Calculated properties

We ran r²SCAN+U on tetragonal MnKCl2F (P4/mmm) and found that its atomic volume is 21.7 Å^3/atom. We ran DFT (PBE) on ScVCo4Be2 (R-3m) and found that its atomic volume is 11.1 Å^3/atom. When trigonal Sc2O2S (P-3m1) is calculated with r2SCAN meta-GGA, the net spin moment is 0.00 μ_B/atom. We ran r2SCAN meta-GGA on B20 AlPt (P213) and found that its formation energy is -1.11 eV atom⁻¹. Experimentally, it has a formation enthalpy of -199.9 kJ/mol (quoted from the de Boer and Pretorius compilations). We ran DFT (PBE) on LaCo2 (Cmcm) and found that its largest atom-resolved magnetic moment is 1.24 Bohr magnetons, its μ_0M is 0.00 T, its modulus of the electron spin polarization P(E_F) is 0.0 % and its E(lowest non-FM order) − E(FM) is -2 meV per magnetic atom. When orthorhombic Mn4KAsS3 (Cmmm) is calculated with r2SCAN meta-GGA, the volumetric mass density is 3.57 g/cm^3, the energy relative to competing phases is 40 meV atom⁻¹ and the atomization energy per atom is 3.81 eV atom⁻¹. We ran r²SCAN+rVV10 on monoclinic TaNdO4 (P21/c) and found that its modulus of rigidity is 61 GPa and its elastic modulus (E) is 162 GPa. We ran r2SCAN meta-GGA on BaPbTiO4 (P21) and found that its volumetric mass density is 5.94 g/cm^3, its energy relative to competing phases is 103 meV atom⁻¹ and its atomization energy per atom is 5.67 eV atom⁻¹.